DFT results

* AsTeCl (#186): LDA calculated smallest direct gap 0.983 eV
* LiCo$_2$GaS$_4$ (#121): mBJ calculated smallest direct gap 2.931 eV
* CdLa2SiO6 (R-3), on the lattice of MgLa2SiO6: r2SCAN calculated smallest direct gap 5.023 eV
* germanium(II) selenide (#156): HSE06 calculated smallest direct gap 1.411 eV; vs expt.: GeSe (Pnma): smallest direct gap = 1.15 eV (single crystal, room-temperature absorption)
* Na$_2$HgSiS$_3$Te (#8), at the lattice parameters of Ag$_2$HgSiS$_3$Te: HSE06 calculated smallest direct gap 2.080 eV
* Mg$_2$Si$_2$PSbAs$_2$ (#5), (001) plane strained biaxially by -1.5%: vdW-DF3-opt1 calculated smallest direct gap 0.913 eV
* Cs$_2$CuAuO$_4$ (#38): DD-r2SCANH calculated smallest direct gap 4.371 eV
* LiSbSe$_2$ (#166): HSE06 calculated smallest direct gap 1.041 eV
* CaTi$_2$O$_5$ (#5): vdW-DF3-opt1 calculated smallest direct gap 2.821 eV
* Sr$_2$SeH$_2$ (#164): LDA calculated smallest direct gap 2.466 eV
* rocksaline MgMoN$_2$, sheared by +4.5% between the [0001] and [11-20] axes: HSE06 calculated smallest direct gap 2.380 eV
* Ta$_2$WO$_8$ (#8): PBEsol (remark: doubtful) calculated smallest direct gap 2.149 eV
* CdInSbS (#160): r2SCAN0 calculated smallest direct gap 1.191 eV
* rhombohedral germanium(II) telluride, [1-100] axis strained uniaxially by -1%: HLE17 calculated smallest direct gap 1.167 eV
* ordered Ge$_{0.25}$Si$_{0.75}$ (#156), +2.4% equibiaxial strain in (0001), other strain components zero: PBEsol calculated smallest direct gap 0.293 eV
* Be$_2$PbZnTe$_4$ (#156): HISS+SOC calculated smallest direct gap 1.377 eV